Simulation summary

[PBEsol] As3BGaIn (P3m1, trigonal): mean atomic volume = 21.4 Å³/atom
[PET-OMat-S (machine-learned potential)] Al2Ga3NP4 (R3m, rhombohedral): mean atomic volume = 19.0 Å³/atom
[PBEsol] ordered K0.5Na0.5I (R-3m, rhombohedral): mean atomic volume = 37.5 Å³/atom
[PBE] In2Ga2AlSb5 (R3m): mean atomic volume = 32.6 Å³/atom
[PBE] ordered Ba0.75Sr0.25FCl (I4mm, tetragonal): mean atomic volume = 23.3 Å³/atom
[PBE] rocksalt silver monochloride (Fm-3m, cubic): mean atomic volume = 22.1 Å³/atom; vs experiment: volume 21.33 Å³/atom (diffraction)
[r2SCAN] rocksalt magnesium selenide (Fm-3m, cubic): mean atomic volume = 20.4 Å³/atom
[PBE+D3(BJ)] BiSbSeTe2 (R3m, rhombohedral): mean atomic volume = 30.7 Å³/atom